We ran GGA-PBE on a freestanding sheet of ordered WS$_{0.5}$Se$_{1.5}$ (+1% biaxial strain in its plane) and found that its work function is 5.14 eV.
When CSi11 (P3m1) is calculated with MACE-MPA-0 (machine-learned potential), the shear modulus (Hill average) is 46.38 GPa, the Young's modulus (Hill average) is 118.3 GPa, the elastic constant C11 is 155.2 GPa, the elastic constant C12 is 54.94 GPa, the elastic constant C13 is 47.56 GPa and the elastic constant C33 is 180.1 GPa.
When orthorhombic Au$_{2}$Ag (Cmmm) is calculated with GGA-PBEsol, the density of states within about 0.4 eV of the Fermi level is 0.266 states/eV per atom.
We ran GGA-PBEsol on orthorhombic SnCu$_{2}$Tl$_{2}$S$_{4}$ (Ibam) (+1.2% biaxial strain in the (100) plane) and found that its lattice constant a is 5.142 Å, its lattice constant b is 11.45 Å, its lattice constant c is 13.52 Å, its density is 6.532 g/cm³, its mean distance to the nearest neighbour is 2.500 Å and its shortest distance from S to its first shell of neighbours is 2.279 Å. As measured, SnCu2Tl2S4 (Ibam) has a = 5.379, b = 11.268, c = 13.413 Å (175 K, diffraction, on the paper's own axes).
When a freestanding sheet of TiOCl is calculated with LDA, the calculated band gap is 0.00 eV.
When CdCl2-type CoCl$_{2}$ (R$\bar{3}$m) is calculated with r2SCAN+rVV10, the volume is 20.5 Å³ per atom. As measured, it has a volume of 21.09 Å³/atom (diffraction).
We ran GGA-PBEsol on RuO2 (P42/mnm) (+1% uniaxial strain along [001]) and found that its density of states within about 0.2 eV of the Fermi level is 0.549 states/eV per atom, its energy relative to the unstrained cell is 1.283 meV/atom and its uniaxial stress, positive in tension is 4.193 GPa.
When cubic In$_{3}$Lu (Pm$\bar{3}$m) is calculated with rev-vdW-DF2, the Poisson's ratio (Hill average) is 0.312, the longitudinal speed of sound in a polycrystal is 3.155 km/s, the transverse speed of sound in a polycrystal is 1.648 km/s and the elastic Debye temperature is 190.3 K. In experiments on it, the Debye temperature is 151 K (AuCu3 type, single crystal, Bloch-Grüneisen fit to resistivity).
When hexagonal Ru$_{3}$LaSi$_{2}$ (P6/mmm) (-1% biaxial strain in the (10-10) plane) is calculated with GGA-PBEsol, the volume is 16.2 Å³ per atom. Experimentally, unstrained Ru3LaSi2 (P63/m) has a volume of 16.55 Å³/atom (diffraction).
When cristobalite-like BAsO$_{4}$ (+1% uniaxial strain along [110]) is calculated with PET-OMAD-S+D3(BJ) (machine-learned potential) (remark: without LO-TO splitting), the top optical phonon is 921 cm⁻¹.
When rhombohedral NiCo$_{3}$Mn (R3m) is calculated with MEAM (force field), the lowest optical phonon at the zone centre (negative if imaginary) is 83.85 cm⁻¹.
We ran GGA-PBE on Föppl-structure LiO (+1.6% uniaxial strain along [11-20], other dimensions held) (remark: without LO-TO splitting) and found that its top optical phonon is 798 cm⁻¹. Experimentally, unstrained LiO (P63/mmc) has a highest zone-centre phonon of 788 cm⁻¹ (powder, Raman).
When Pb2InNbO6 (Amm2) (+2% biaxial strain in the (100) plane, other dimensions held) is calculated with GGA-PBE, the mean distance to the nearest neighbour is 2.055 Å, the shortest distance from O to its first shell of neighbours is 1.840 Å and the longest distance from O to its first shell of neighbours is 2.717 Å.
When hexagonal AlN (P6$_{3}$/mmc) is calculated with HSE, the calculated band gap is 3.00 eV. As measured, AlN (2H, P63mc) has a band gap of 6.2 eV (direct).
We ran LAK on rhombohedral HgSr$_{2}$B$_{2}$O$_{6}$ (R$\bar{3}$m) (-3% biaxial strain in the (0001) plane) and found that its mean electron mass is 0.40 electron masses.
We ran PET-MAD-S 1.6 (machine-learned potential) on Cu4ClI3 (Cm) (+1.8% shear strain between [001] and [010]) and found that its energy relative to the unstrained cell is 0.319 meV/atom and its shear stress is 0.234 GPa.